{"formula": "Mg2GaAl3O8", "sg": "C2/m, #12", "xc": "MACE-MPA-0 (machine-learned potential)", "lowest Γ-point phonon frequency excluding acoustic modes (imaginary reported as negative) [cm-1]": 158.9}
{"formula": "NbNiSi", "sg": "F-43m, #216", "case": "P = 4.5 GPa", "xc": "revTPSS", "volume per atom [A^3/atom]": 14}
{"formula": "NiCdIn8", "sg": "C222", "xc": "PET-OMat-S (machine-learned potential)", "remark": "without LO-TO splitting", "highest optical phonon frequency at Γ [cm-1]": 170}
{"formula": "HfZr2SiO8", "sg": "C222, #21", "xc": "r²SCAN", "theoretical direct band gap [eV]": 3.908}
{"formula": "BaFe2TiO6", "sg": "P4/mmm, #123", "case": "in the unit cell of BaFe2ZrO6", "xc": "GGA-PBEsol", "remark": "doubtful", "net spin moment [Bohr magnetons per atom]": 0.5}
{"formula": "GaBAsSb", "sg": "R3m", "xc": "LDA", "density of states N(E) averaged over approximately E_F ± 0.2 eV [states/eV per atom]": 0.328, "average v_F [10⁵ m/s]": 9.555}
{"formula": "ordered CdS0.5Se0.5", "sg": "P3m1, #156", "case": "-1.5% uniaxial strain parallel to [0001]", "xc": "GGA-PBE", "average transverse strain [%]": 0.467}
{"formula": "chromium phosphorus tetrasulfide", "sg": "C2/m, #12", "case": "ε_biax = -1.5% in the (001) plane", "xc": "LDA", "maximum local spin moment [μB]": 2.999, "E(ε) − E(0) [meV/atom]": 3.715, "average in-plane stress (tensile positive) [GPa]": -2.154, "experiment": "unstrained CrPS4 (C2/m): ordered moment = 2.8 μB (for Cr, 3 K, neutron powder diffraction)"}
{"formula": "Ni4Ag5Sn3", "sg": "P3m1, #156", "case": "P = 4.5 GPa", "xc": "vdW-DF2", "density of states N(E) averaged over approximately E_F ± 0.4 eV [states/eV per atom]": 0.492}
{"formula": "ordered W0.75Mo0.25Se2", "sg": "Imm2, #44", "case": "ε_biax = +1.6% in the (010) plane", "xc": "GGA-PBE", "theoretical direct band gap [eV]": 1.271}
{"formula": "Nb2S5", "sg": "P2/m, #10", "xc": "GGA-PBE", "formation enthalpy [eV atom⁻¹]": -0.7}
{"formula": "ScLuAl2O6", "sg": "R3, #146", "case": "in the unit cell of ScGaAl2O6", "xc": "GGA-PBE", "average nearest-neighbor distance [Å]": 1.900, "Lu-site bond length averaged over the 6 nearest neighbours [Å]": 2.185}